With GFN1-xTB (tight binding), we obtain for ordered AlP0.5As0.5 [R3m, no. 160] an elastic stiffness coefficient c44 of 29.33 GPa, a ν_H of 0.290, an empirically estimated Vickers hardness of 5.061 GPa, a polycrystalline longitudinal sound velocity of 6.056 km/s, a transverse wave speed c_T in a polycrystalline solid of 3.291 km/s and an elastic Debye temperature θ_D of 393.5 K.
With DFT-PBEsol, we obtain for Co3Ni2 [P-3m1] a magnetization M of 1.22 μB per atom. Experimentally, Co0.6Ni0.4 (alloy, Fm-3m) has a saturation moment per atom of 1.33 μB.
With optPBE-vdW, we obtain for α-mercury(II) sulfide (external pressure of 2 GPa) an average volume per atom of 24.1 Å^3/atom. When HgS (P3221) at ambient pressure is measured, the volume is 23.55 Å³/atom (diffraction).
Calculations on Hf3TaFe4 [P4/mmm, no. 123] with DFT-PBEsol yield a density of states within about 0.2 eV of the Fermi energy of 0.599 states/eV per atom, a spin polarisation of the electronic states near the Fermi level of 56.09 %, a largest local spin magnetic moment μ_spin of 0.635 μ_B, a MCA energy (positive for easy-axis anisotropy) of -0.006 meV/atom, a MCA energy density (+ easy axis, − easy plane) of -0.064 MJ/m³ and a local orbital moment on the most magnetic species of 0.011 μ_B.
With MACE-MPA-0 (machine-learned potential), we obtain for PtAg7 [Fm-3m, no. 225] an E_form of -0.01 eV atom⁻¹.
With DFT-PBEsol, we obtain for Ga2Al3BAs6 [Cm] (-1.2% biaxial strain in the (010) plane) a reciprocal of the direction-averaged inverse hole effective mass of 0.208 m0, a strain energy of 3.354 meV/atom and a half-trace of the in-plane stress tensor (compression negative) of -2.077 GPa.
With DFT-PBEsol, we obtain for Zr6MoCu [Pmmm, no. 47] an average volume per atom of 19.8 Å^3/atom.
With DFT-r2SCAN, we obtain for MoCo3SiGe3 [P1] (at 5 GPa) an average volume per atom of 12.5 Å^3/atom.
Calculations on CuMnO2 [P-1] (-1% biaxial strain in the (001) plane) with SevenNet-0 (machine-learned potential) yield a strain energy of 1.105 meV/atom and a half-trace of the in-plane stress tensor (compression negative) of -1.492 GPa.
Calculations on cubic BaTiO3 [Pm-3m] with DFT-PBEsol yield an effective mass of electrons of 0.56 m0. As measured, BaTiO3 (phase not stated) has an electron mass of 10 m_e (smallest effective mass, slightly oxygen-deficient).
Calculations on NaLi2Ba3SbBi2 [Cm, no. 8] with SevenNet-l3i5 (machine-learned potential) yield an average volume per atom of 34.8 Å^3/atom.
Calculations on Y4HfNi5 [P4/mmm] with MACE-MPA-0 (machine-learned potential) yield an elastic stiffness coefficient c44 of 20.32 GPa, a ν_H of 0.347, a polycrystalline longitudinal sound velocity of 4.115 km/s, a transverse wave speed c_T in a polycrystalline solid of 1.991 km/s and an elastic Debye temperature θ_D of 249.7 K.
With DFT (LDA), we obtain for MoSi2-type Ti2Pd [I4/mmm, no. 139] (under +0.75% shear between [100] and [001]) a calculated band gap of 0.00 eV.
With DFT-HSE06, we obtain for MnZnF4 [P-1] (remark: not the ground state) a magnetization M of 0.83 μB per atom.
With DFT-r2SCAN, we obtain for Nb3W6Ta2Mo [Immm, no. 71] (external pressure of 4.5 GPa) a longest Nb bond length in the first coordination shell of 3.220 Å and a volumetric strain of -1.664 %.
Calculations on ordered CaYO2I0.5Br0.5 [P4mm, no. 99] with BEEF-vdW (remark: doubtful: it includes the strain energy of another functional's geometry) yield an E_form of -2.97 eV atom⁻¹.
With DFT-r2SCAN, we obtain for ErAgTe2 [P-42_1m, no. 113] (external pressure of 4 GPa) (remark: doubtful: so small a gap may close between the k-points) a calculated band gap of 0.05 eV.
With DFT (LDA), we obtain for Au2WS4 [I-42m, no. 121] an average volume per atom of 21.5 Å^3/atom.
Calculations on ZnAl2SnO6 [R3] (R3 order with 100% unlike pairs) with DFT-HSE06 yield an average volume per atom of 9.7 Å^3/atom.
With PET-OMat-S (machine-learned potential), we obtain for In2Al5As4Sb3 [R3m, no. 160] an elastic stiffness coefficient c44 of 25.91 GPa, a ν_H of 0.270, an empirically estimated Vickers hardness of 4.264 GPa, a polycrystalline longitudinal sound velocity of 4.525 km/s, a transverse wave speed c_T in a polycrystalline solid of 2.541 km/s and an elastic Debye temperature θ_D of 277.5 K.
With DFT-PBEsol, we obtain for Ti2NbAl [P4/mmm, no. 123] (remark: without LO-TO splitting) a highest optical phonon frequency at Γ of 300 cm-1.
Calculations on WV3S2Se6 [P3m1, no. 156] with MGGAC yield a density of states within about 0.4 eV of the Fermi energy of 0.210 states/eV per atom, a spin polarisation of the electronic states near the Fermi level of 6.04 % and a largest local spin magnetic moment μ_spin of 1.149 μ_B.
With MACE-MPA-0 (machine-learned potential), we obtain for barium aluminum oxide [P6_322, no. 182] ((0001)-plane biaxial strain: +2.4%) an average volume per atom of 16.1 Å^3/atom. Experiment gives unstrained BaAl2O4 (P6322) a volume of 14.82 Å³/atom (diffraction).
Calculations on Li2MgI4 [P2/m, no. 10] with DFT-HSE06 yield a density ρ of 4.241 g/cm^3 and a mean nearest-neighbour distance of 2.898 Å.
With SevenNet-l3i5 (machine-learned potential), we obtain for Ba2CdH6 [I4/mmm, no. 139] an E_form of -0.28 eV atom⁻¹.
Calculations on ordered Ta0.5Nb0.5W0.5Mo0.5 [F-43m, no. 216] with DFT-PBEsol yield an average volume per atom of 16.4 Å^3/atom.
With DFT-r2SCAN, we obtain for ordered Cd0.25Hg0.5Zn0.25O [Cmmm, no. 65] an average volume per atom of 13.3 Å^3/atom.
With SG4, we obtain for Ni3Ag6Sn2Bi [P3m1, no. 156] a density of states within about 0.4 eV of the Fermi energy of 0.445 states/eV per atom.
With DFT-PBEsol, we obtain for InAl2Sb3 [Imm2, no. 44] (under +1.5% shear between [010] and [100]) an effective mass of electrons of 0.05 m0.
With r²SCAN+rVV10, we obtain for La3Se4 [R-3m, no. 166] a density ρ of 5.524 g/cm^3, a mean nearest-neighbour distance of 2.962 Å, an a of 4.385 Å, a cell parameter along the c axis of 39.68 Å and an average La-site bond length (6 nearest neighbors) of 3.046 Å.
With DFT-PBEsol, we obtain for TaCrW2C3 [R3m, no. 160] (external pressure of 6 GPa) a density of states within about 0.2 eV of the Fermi energy of 0.531 states/eV per atom.
With DFT-HSE06, we obtain for SnCdGe2As4 [P1, no. 1] (remark: doubtful: it includes the strain energy of another functional's geometry) an E_form of 0.00 eV atom⁻¹.